First-principles data

According to HLE17, Mn3Fe3Ge2 (space group No. 47) (1 + 1 superlattice) has a density of states within about 0.4 eV of the Fermi level of 0.776 states/eV per atom, a spin polarisation near the Fermi level of -50.72 % and a largest spin moment on one atom of 3.227 μB.

At the DFT (PBEsol) level, Ta2Cr3Co (space group No. 166) shows a density of 12.18 g/cm³, a mean distance to the nearest neighbour of 2.515 Å, a lattice constant a of 4.726 Å, a lattice constant c of 12.19 Å and a mean distance from Ta to its 16 nearest neighbours of 2.852 Å.

At the r2SCAN meta-GGA level, Zr2Mn2GaGeC2 (space group No. 156) (2 + 2 superlattice) shows a magnetic moment of 0.74 μB per atom.

At the MACE-MPA-0 (machine-learned potential) level, Zn3Ir3Co2 (space group No. 59) (2 + 2 superlattice) shows a volume of 13.4 Å³ per atom.

At the MACE-MPA-0 (machine-learned potential) level, RhBiS (space group No. 198) shows a formation energy of -0.42 eV per atom.

According to DFT (PBEsol), ZrSnGe2O8 (space group No. 65) (1 + 1 superlattice) has an electron effective mass of 0.30 electron masses.

At the HSE06 hybrid DFT level, ordered AlSe0.5S0.5 (space group No. 65) (3 + 3 superlattice) shows a formation energy of -0.71 eV per atom.

At the DFT (PBEsol) level, Cd2HfAlPd4 (space group No. 123) (1 + 1 superlattice) shows a formation energy of -0.60 eV per atom.

According to PET-MAD-S 1.6 (machine-learned potential), AgAsSe (space group No. 62) has a formation energy of -0.08 eV per atom.

At the r2SCAN meta-GGA level, IrRh2Al3 (space group No. 123) shows a density of states within about 0.4 eV of the Fermi level of 0.298 states/eV per atom.

According to PBEsol+D3, Cd2MgSe2Te (space group No. 44) has a volume of 28.6 Å³ per atom.

At the r2SCAN+D3(BJ) level, ordered NaSr0.5Ca0.5Sb (space group No. 115) (1 + 1 superlattice) shows a formation energy of -0.96 eV per atom.

According to PBEsol+D3(BJ), β-Sn has a density of states within about 0.4 eV of the Fermi level of 0.442 states/eV per atom.

At the r2SCAN meta-GGA level, ordered Sc3Si0.5Ge0.5S2 (space group No. 47) (1 + 1 superlattice) shows a volume of 18.8 Å³ per atom.

According to r2SCAN meta-GGA, epsilon carbide (Fe3C) has a density of states within about 0.4 eV of the Fermi level of 0.643 states/eV per atom, a spin polarisation near the Fermi level of -51.56 % and a largest spin moment on one atom of 2.440 μB.

At the PET-OMat-S (machine-learned potential) level, ScNbCN (space group No. 164) (4 + 4 superlattice) shows a volume of 11.5 Å³ per atom.

At the r2SCAN meta-GGA level, ordered Mg0.75Zn0.25Se0.5S0.5 (space group No. 6) (2 + 2 superlattice) shows a formation energy of -1.38 eV per atom.

According to r2SCAN meta-GGA, Cu3Ni3Sn2 (space group No. 164) (2 + 2 superlattice) has a volume of 13.3 Å³ per atom.

According to DFT-LDA, ordered PbMgSnTe1.5Se1.5 (space group No. 7) (2 + 2 superlattice) (remark: doubtful: it includes the strain energy of another functional's geometry) has a formation energy of -0.62 eV per atom.

According to DFT (PBEsol), Ni6SiGe (space group Fm-3m) (1 + 1 superlattice) has a volume of 10.7 Å³ per atom.

At the rev-vdW-DF2 level, ordered Hf0.5Ti0.5I2.5Br0.5 (space group No. 38) (2 + 2 superlattice) shows a formation energy of -1.25 eV per atom.

According to HSE06 hybrid DFT, CrCo2Ru (space group No. 119) has a density of states within about 0.4 eV of the Fermi level of 0.801 states/eV per atom.

According to DFT (PBEsol), Ba2PtCuSb2 (space group No. 187) has a volume of 28.6 Å³ per atom.

Experimentally, VN (Fm-3m) has a volume of 8.82 Å³/atom (293 K, diffraction). At the GFN1-xTB (tight binding) level, cubic VN shows a volume of 8.3 Å³ per atom.

At the PET-MAD-S 1.6 (machine-learned potential) level, BaSrHgSn (space group No. 123) (2 + 2 superlattice) shows a volume of 34.4 Å³ per atom.

At the r2SCAN meta-GGA level, AuSn4Sb (space group No. 166) shows a density of states within about 0.4 eV of the Fermi level of 0.428 states/eV per atom.

At the DFT-LDA level, ordered Mg0.5Cd0.5CoNiIn (space group No. 115) (1 + 1 superlattice) shows a calculated band gap of 0.00 eV.

At the HSE06 hybrid DFT level, HfZr6In (space group No. 187) shows a calculated band gap of 0.00 eV.

According to DFT-LDA, ordered Na2Si0.5Ge0.5O3 (space group No. 8) (2 + 2 superlattice) has a volume of 12.8 Å³ per atom.

According to DFT (PBEsol), Zr3Sn (space group No. 194) (remark: doubtful: two programs disagree under PBEsol) has an extinction coefficient at 589 nm of 3.235.

At the rMS-RPBEl level, FeRuSi4 (space group No. 51) (2 + 2 superlattice) shows a volume of 13.3 Å³ per atom.

According to HSE06 hybrid DFT, ordered TaAs0.5P0.5 (space group No. 25) (4 + 4 superlattice) has a calculated band gap of 0.00 eV.